First-principles data

At the DFT-PBEsol level, Nb$_2$Se$_5$ (I4/mmm) (under 4 GPa) shows a lattice constant a of 6.824 Å, a lattice constant c of 10.31 Å, a density of 4.015 g/cm³, a mean distance to the nearest neighbour of 2.375 Å, a shortest distance from Se to its first shell of neighbours of 2.305 Å and a longest distance from Se to its first shell of neighbours of 2.428 Å.
According to DFT-PBE, BaSrZr2O6 (P4/mmm) has a volume of 14.8 Å³/atom.
At the DFT-PBEsol level, Ta$_2$VC$_3$ (P$\bar{6}$) (lattice parameters set to Ta$_2$VN$_3$ values) shows a density of states within about 0.2 eV of the Fermi level of 0.617 states/eV per atom.
At the MACE-MPA-0+D3(BJ) (machine-learned potential) level, beta-InSe (P63/mmc) (+0.8% biaxial strain in the (0001) plane) shows a volume of 30.7 Å³/atom.
At the DFT-PBE level, KCu$_2$PBr (I4mm) (under 2 GPa) shows a volume of 21.1 Å³/atom.
At the PET-MAD-S 1.6 (machine-learned potential) level, Cu$_2$C (Pnnm) (remark: doubtful: it relaxed to a cell whose proportions differ from the given one's by over 8%; without LO-TO splitting) shows a top optical phonon of 605 cm-1.
At the GFN1-xTB (tight binding) level, HfTi3O8 (C2/m) (+1% biaxial strain in the (100) plane) (remark: doubtful) shows a mean electron mass of 1.31 m_e.
At the MACE-MPA-0 (machine-learned potential) level, ZrRuSi (P$\bar{6}$2m) (under 6 GPa) shows a volume of 15.7 Å³/atom. Experimentally, ZrRuSi (P-62m) at ambient pressure has a volume of 15.78 Å³/atom (diffraction).
According to SevenNet-0 (machine-learned potential), InGa$_2$AlO$_6$ (R3) has a bulk modulus of 185 GPa.
At the PBEsol+D3 level, Li6S2HI (C2) (+3% biaxial strain in the (001) plane, other dimensions held) shows a mean electron mass of 0.44 m_e.
According to DFT-r2SCAN, CoSe (P6$_3$/mmc) has a lowest optical phonon at the zone centre (negative if imaginary) of 105.7 cm⁻¹.
At the WC level, a two-dimensional (2D) nanosheet of Zr$_2$SSe$_2$Te shows a work function of 5.12 eV.
According to SevenNet-l3i5 (machine-learned potential), EuPbS$_2$ (R$\bar{3}$m) (-3% equibiaxial strain in (0001)) has a volume of 25.8 Å³/atom.
At the MACE-MPA-0+D3(BJ) (machine-learned potential) level, MgZn$_3$O$_4$ (R3m) ([1$\bar{1}$00] axis strained uniaxially by -2%) shows a volume of 12.0 Å³/atom.
According to DFT-PBEsol, spinel ZnSc$_2$O$_4$ (+2% equibiaxial strain in (001)) has a calculated smallest direct gap of 2.932 eV.
According to DFT-r2SCAN, FeSe (Cmme) (under 1 GPa) has a net moment of 0.00 μB/atom.
According to DFT-PBE, AuSbSeTe (P3m1) has an energy of formation of 0.01 eV/atom.
According to DFT (LDA), SnSi4C5 (R3m) (+2.4% biaxial strain in the (10-10) plane) has a mean in-plane stress, positive in tension of 11.01 GPa.
At the DFT-PBEsol level, Lu$_6$AuCd (Pm$\bar{3}$) (under 6 GPa) shows a volume of 22.2 Å³/atom.
At the rigid-ion Morse (force field) level, SnSi$_3$O$_8$ (C2/m) (+1% equibiaxial strain in (010)) shows a volume of 9.3 Å³/atom.
At the MACE-MPA-0 (machine-learned potential) level, Zr$_3$TaC$_4$ (Pm$\bar{3}$m) shows a volume of 12.6 Å³/atom.
At the DFT-r2SCAN level, Cd$_2$SeS (Pmn2$_1$) (+0.5% equibiaxial strain in (001)) shows a calculated smallest direct gap of 1.181 eV.
At the DFT-r2SCAN level, TaN (I41md) shows a volume of 10.8 Å³/atom. As measured, TaN (P6/mmm) has a volume of 11.31 Å³/atom (diffraction).
At the rigid-ion Morse (force field) level, Ge$_3$SiO$_8$ (Cmmm) (+3% (001) biaxial strain, out-of-plane dimension fixed) shows an energy relative to the unstrained cell of 27.53 meV/atom and a mean in-plane stress, positive in tension of 14.42 GPa.